{"compound": "halite (common salt)", "system": "point defect V(Cl) (q = 0), periodic cell with 32 atoms", "measured": "undoped NaCl (Fm-3m): band gap 9.0 eV", "method": "HSE06@PBE", "calculated largest spacing between adjacent energy levels near the Fermi level [eV]": 4.734, "calculated energy separation between the highest filled and lowest empty states [eV]": 0.862, "net spin magnetic moment per cell [μB]": 1, "largest local magnetic moment (spin contribution) [μB]": 0.015}
{"compound": "rhombohedral TiBiAl2O6", "space_group": "R3", "system": "point defect V(O) (q = 0) (site 2 of 2), periodic cell with 40 atoms", "method": "DFT-HSE06", "net spin magnetic moment per cell [μB]": 4, "largest local magnetic moment (spin contribution) [μB]": 0.780}
{"compound": "monoclinic Ag2Au3In", "space_group": "C2", "method": "OFR2", "remark": "doubtful: it includes the strain energy of another functional's geometry", "E_form [eV atom⁻¹]": -0.11}
{"compound": "orthorhombic WIrCo2", "space_group": "Cmcm", "method": "DFT-PBEsol", "calculated VBM–CBM gap [eV]": 0.00}
{"compound": "Co8Fe4SiGe3", "space_group": "Pm-3m", "method": "PET-OMat-S (machine-learned potential)", "ΔE_mix vs. Pm-3m Co2FeSi and Pm-3m Co2FeGe [meV atom⁻¹]": 5.752, "Voigt-Reuss-Hill Poisson ratio ν_VRH": 0.324, "polycrystalline longitudinal sound velocity [km/s]": 5.497, "polycrystalline shear wave velocity [km/s]": 2.808, "Debye temperature derived from elastic moduli [K]": 413.1}
{"compound": "hexagonal RbY2TlS4 (11-20)", "space_group": "P-6m2", "system": "4.0 Å thick layer", "method": "DFT-HSE06", "ionisation energy [eV]": 5.90}
{"compound": "RhNiZn2", "space_group": "Fm-3m", "system": "(110) surface, 8.2 Å film", "method": "DFT-r2SCAN", "electron work function [eV]": 4.70}
{"compound": "tetragonal Hf5Fe4Cu", "space_group": "P4/mmm", "method": "DFT-PBEsol", "mean density of states in a window of roughly ±0.2 eV centred on EF [states/eV per atom]": 0.497}
{"compound": "monoclinic ordered W0.25Mo0.75S1.75Te0.25", "space_group": "Pm", "system": "point defect V(S) (q = 0) (site 7 of 7), periodic cell with 24 atoms", "method": "DD-RSH-CAM", "calculated largest spacing between adjacent energy levels near the Fermi level [eV]": 0.551, "calculated energy separation between the highest filled and lowest empty states [eV]": 0.551}
{"compound": "Zr6TiC7", "space_group": "C2/m", "system": "Hf substituting for Zr (site 1 of 3), 1 in 18", "method": "r2SCAN+SOC", "mean density of states in a window of roughly ±0.4 eV centred on EF [states/eV per atom]": 0.142}
{"compound": "tetragonal CaMg2CdTe2Se2", "space_group": "I4/mmm", "method": "rMS-RPBEl", "E_form [eV atom⁻¹]": -1.00}
{"compound": "Sc5In3N8", "space_group": "Fmm2", "system": "neutral Sc vacancy (site 4 of 4), 32-atom cell", "method": "OFR2", "remark": "doubtful: the moment doesn't fit the electron count, so bands are partly filled on this k-mesh", "net spin magnetic moment per cell [μB]": 2.035, "largest local magnetic moment (spin contribution) [μB]": 0.168}
{"compound": "rhombohedral Hf2NbCr2C5", "space_group": "R3m", "system": "point defect V(Hf) (q = 0) (site 2 of 2), periodic cell with 40 atoms", "method": "MGGAC", "mean density of states in a window of roughly ±0.4 eV centred on EF [states/eV per atom]": 0.321, "spin polarization near EF [%]": 33.60, "net spin magnetic moment per cell [μB]": 15.92, "largest local magnetic moment (spin contribution) [μB]": 2.400}
{"compound": "orthorhombic ordered Hf2Fe2IrRhAl0.5In1.5", "space_group": "Fmm2", "method": "HSE12", "average volume per atom [Å^3/atom]": 15.5}
{"compound": "Rh2O3(II)-type diiron trioxide", "measured": "Fe2O3 (trigonal, R-3c): density 5240 kg/m³ (293 K)", "method": "DFT-r2SCAN", "length of lattice vector a [angstrom]": 7.468, "b-axis lattice constant [angstrom]": 5.104, "lattice parameter c [angstrom]": 5.257, "mass per unit volume [g cm⁻³]": 5.293, "nearest-neighbor distance averaged over all atoms [angstrom]": 1.979, "closest atom–atom distance [angstrom]": 1.978}
{"compound": "rhombohedral YNi2CuGa4 (11-20)", "space_group": "R-3m", "system": "10.1 Å thick layer", "method": "r2SCAN+rVV10", "electron work function [eV]": 4.35}
{"compound": "cubic ScNi (110)", "space_group": "Pm-3m", "system": "4.4 Å thick layer", "method": "PBEsol+DMFT", "maximum dynamically screened moment of a d shell in the paramagnetic state [μB]": 0.010, "largest unscreened (instantaneous) d-shell local moment [μB]": 1.003, "QP mass enhancement": 1.072}
{"compound": "As2SSe2", "space_group": "C2/m", "method": "rev-vdW-DF2", "average volume per atom [Å^3/atom]": 22.2}
{"compound": "cubic TiMnFePt", "space_group": "F-43m", "system": "point defect Pt(Fe) (q = 0), 32-atom supercell, referenced to the pure elements", "method": "N12", "remark": "doubtful: it includes the strain energy of another functional's geometry", "defect formation energy [eV]": -0.41}
{"compound": "Nb4VRu", "space_group": "P4/mmm", "system": "Pt substituting for Ru, 1 in 4", "method": "PBEsol+DMFT", "maximum dynamically screened moment of a d shell in the paramagnetic state [μB]": 0.307, "largest unscreened (instantaneous) d-shell local moment [μB]": 1.879}
{"compound": "monoclinic ordered W0.5Mo0.5Si0.5Ge1.5 (010)", "space_group": "Cm", "system": "6.5 Å thick layer", "method": "DFT-HSE06", "electron work function [eV]": 4.88}
{"compound": "HfNAt", "space_group": "Pmmn", "method": "r2SCAN+rVV10", "direction-averaged hole mass mh (harmonic mean) [m_e]": 0.292}
{"compound": "tetragonal Mg4CuZn (100)", "space_group": "I422", "system": "6.5 Å thick layer", "method": "r2SCAN+D3(BJ)", "electron work function [eV]": 3.47}
{"compound": "orthorhombic Rh2Ni3 (001)", "space_group": "Immm", "system": "6.4 Å thick layer", "method": "DFT-r2SCAN", "magnetic moment per atom [μB/atom]": 1.02}
{"compound": "Mg2HfCu9", "space_group": "R-3m", "system": "Pt substituting for Cu (site 1 of 3), 1 in 36", "method": "SevenNet-l3i5 (machine-learned potential)", "substitution energy E_sub [eV]": -1.15}
{"compound": "RhPtNiGa", "space_group": "F-43m", "system": "(110) surface, 4.2 Å film", "method": "PET-OMat-S (machine-learned potential)", "E_surf [J/m²]": 1.47}
{"compound": "CoNiCu2", "space_group": "R3m", "system": "(11-20) surface, 6.2 Å film", "method": "HISS", "mean density of states in a window of roughly ±0.2 eV centred on EF [states/eV per atom]": 0.233, "spin polarization near EF [%]": 0.26, "largest local magnetic moment (spin contribution) [μB]": 2.197}
{"compound": "TiMoPd", "space_group": "P4/nmm", "method": "DFT-HSE06", "calculated VBM–CBM gap [eV]": 0.00}
{"compound": "tetragonal ordered Hf0.5Ti0.5C", "space_group": "P4/nmm", "system": "point defect V(C) (q = 0) (next to 1 Hf and 5 Ti), periodic cell with 32 atoms", "method": "DFT-PBEsol", "mean density of states in a window of roughly ±0.4 eV centred on EF [states/eV per atom]": 0.225}
{"compound": "ScInS3", "system": "point defect V(S) (q = 0) (next to 2 In and 1 Sc) in a sheet, 20-atom supercell, referenced to the pure elements", "method": "BLYP", "defect formation energy [eV]": 1.65}
{"compound": "orthorhombic Ca4AuAgN2 (010)", "space_group": "Amm2", "system": "8.8 Å thick layer", "method": "DFT-PBEsol", "electron work function [eV]": 3.07}
{"compound": "hexagonal lanthanum sesquioxide (10-11)", "system": "8.9 Å thick layer", "method": "DFT-HSE06", "E_surf [J/m²]": 1.13}